Computed values

formula & space group & experiment & theory & result \\
\hline
monoclinic CaCO$_3$ & P2$_1$/c, monoclinic & CaCO3 (Pnma): highest zone-centre phonon = 1575 cm⁻¹ (298 K, Raman spectroscopy) & hybrid DFT (HSE06) & IR intensity of the strongest mode (HSE06) 840 km/mol per formula unit; volume-normalised total infrared band strength at the HSE06 level 81.72 km/mol per Å³; fraction of the total IR intensity in the strongest line (HSE06) 21 %; HSE06 maximum zone-center phonon frequency without the non-analytical term correction 1326 1/cm \\
orthorhombic Cs$_2$LaF$_5$ & Pnma, orthorhombic & - & hybrid DFT (HSE06) & IR intensity of the strongest mode (HSE06) 314 km/mol per formula unit; volume-normalised total infrared band strength at the HSE06 level 9.68 km/mol per Å³; fraction of the total IR intensity in the strongest line (HSE06) 18 %; HSE06 maximum zone-center phonon frequency without the non-analytical term correction 406 1/cm \\
monoclinic ClF·HF & P2$_1$, monoclinic & - & HSE06+D3 & IR intensity of the strongest mode (HSE06) 1786 km/mol per formula unit; volume-normalised total infrared band strength at the HSE06 level 39.18 km/mol per Å³; fraction of the total IR intensity in the strongest line (HSE06) 64 % \\